{"formula": "Al2B3P4As", "sg": "R3m, rhombohedral", "case": "(0001)-plane biaxial strain: -1%", "xc": "r2SCAN", "volume [Å³ per atom]": 15}
{"formula": "ordered Hf0.6Ti0.4O2", "sg": "R-3m, rhombohedral", "xc": "r2SCAN", "volume [Å³ per atom]": 10}
{"formula": "ZnY2Pd3", "sg": "P4/mmm", "case": "+2% biaxial strain in the (001) plane", "xc": "HSE06", "volume [Å³ per atom]": 20}
{"formula": "Cd3SSe2", "sg": "P3m1", "case": "+2.4% uniaxial strain along [0001]", "xc": "Stillinger-Weber (force field)", "volume [Å³ per atom]": 27}
{"formula": "Ba3NbFe2S9", "sg": "P-3m1, trigonal", "case": "at 0.5 gigapascals", "xc": "r2SCAN", "volume [Å³ per atom]": 22}
{"formula": "PdPt3Si4", "sg": "P-1", "xc": "PBEsol", "volume [Å³ per atom]": 15}
{"formula": "Pb3SnTeSSe2", "sg": "C2/m, monoclinic", "xc": "PBEsol", "volume [Å³ per atom]": 28}
{"formula": "SrNiBr6", "sg": "R-3, rhombohedral", "xc": "AM05", "volume [Å³ per atom]": 28}
{"formula": "Ni3CuAl3", "sg": "R3m, rhombohedral", "xc": "SevenNet-0 (machine-learned potential)", "volume [Å³ per atom]": 13}
{"formula": "RbMgCuTe2", "sg": "I-4m2", "case": "+1% uniaxial strain along [110]", "xc": "OFR2", "volume [Å³ per atom]": 29}
{"formula": "C4N5S3", "sg": "P-1", "case": "at 2 GPa", "expt.": "C4N5S3 (P-1) at ambient pressure: volume 14.26 Å³/atom (293 K, diffraction)", "xc": "rVV10", "volume [Å³ per atom]": 13}
{"formula": "H6VO3F3", "sg": "R3m, rhombohedral", "case": "at 1.5 gigapascals", "xc": "PET-OMat-S+D3(BJ) (machine-learned potential)", "volume [Å³ per atom]": 9}
{"formula": "Mg2SnS2Te", "sg": "I4/mmm, tetragonal", "xc": "PET-MAD-S 1.6 (machine-learned potential)", "volume [Å³ per atom]": 24}
{"formula": "Rh3AgCu2Al2", "sg": "Pmmm, orthorhombic", "case": "+0.8% [010] uniaxial strain", "xc": "r2SCAN", "volume [Å³ per atom]": 13}
{"formula": "YGeTaO6", "sg": "P312, trigonal", "xc": "N12", "volume [Å³ per atom]": 12}
{"formula": "ordered AgAl0.5Ga0.5O2", "sg": "R-3m, rhombohedral", "xc": "LDA", "volume [Å³ per atom]": 11}
{"formula": "PbTa2O6 (lead metatantalate)", "sg": "Pmma, orthorhombic", "xc": "MACE-MPA-0 (machine-learned potential)", "volume [Å³ per atom]": 15}
{"formula": "C20H8Cl4N2", "sg": "P21/c", "case": "at 4 GPa", "expt.": "C20H8Cl4N2 (P21/c) at ambient pressure: volume 11.88 Å³/atom (150 K, diffraction)", "xc": "rVV10", "volume [Å³ per atom]": 10}
{"formula": "Sc3ZrPd2", "sg": "P4/mmm", "xc": "HSE06", "volume [Å³ per atom]": 20}
{"formula": "C18H12Br4", "sg": "P-1, triclinic", "case": "at 6 gigapascals", "xc": "HSE06+D3(BJ)", "volume [Å³ per atom]": 10}
{"formula": "MgCu3S2TeSe", "sg": "Pm, monoclinic", "xc": "r2SCAN", "volume [Å³ per atom]": 21}
{"formula": "C2H8AtN", "sg": "C2/m, monoclinic", "xc": "PET-MAD-S 1.6+D3(BJ) (machine-learned potential)", "remark": "doubtful: it relaxed to a cell whose proportions differ from the given one's by over 8%", "volume [Å³ per atom]": 12}
{"formula": "HfZrS3", "sg": "C2/m", "case": "+2.4% uniaxial strain along [100]", "xc": "PET-MAD-S 1.6 (machine-learned potential)", "volume [Å³ per atom]": 20}
{"formula": "ordered MgS0.5Te0.5", "sg": "Fdd2, orthorhombic", "xc": "PBEsol", "volume [Å³ per atom]": 27}
{"formula": "BaSnO3", "sg": "R-3", "case": "at 10 GPa", "expt.": "BaSnO3 (Pm-3m) at ambient pressure: volume 13.87 Å³/atom (diffraction)", "xc": "HSE06", "volume [Å³ per atom]": 15}
{"formula": "ordered HgBeSe0.5Te1.5", "sg": "P3m1, trigonal", "case": "(10-10)-plane biaxial strain: +1.6%", "xc": "PBEsol", "volume [Å³ per atom]": 27}
{"formula": "Ti3Cu2AgS8", "sg": "R-3m, rhombohedral", "xc": "r2SCAN", "volume [Å³ per atom]": 18}
{"formula": "ScAg5As", "sg": "P4/mmm, tetragonal", "case": "(001)-plane biaxial strain: -1%", "xc": "r2SCAN", "volume [Å³ per atom]": 19}
{"formula": "Rb2PbCd2Se4", "sg": "C2/m, monoclinic", "case": "at 2 gigapascals", "xc": "LDA", "volume [Å³ per atom]": 27}
{"formula": "Sr2Pd4As3", "sg": "I-4m2", "case": "+1% biaxial strain in the (001) plane", "xc": "PET-OMat-S (machine-learned potential)", "volume [Å³ per atom]": 21}
{"formula": "CsLaSi2O6", "sg": "P4/mmm, tetragonal", "xc": "PET-OMAD-S (machine-learned potential)", "volume [Å³ per atom]": 11}
{"formula": "KLiZnO2", "sg": "C2/m, monoclinic", "case": "+3.6% [001] uniaxial strain", "xc": "r2SCAN", "volume [Å³ per atom]": 13}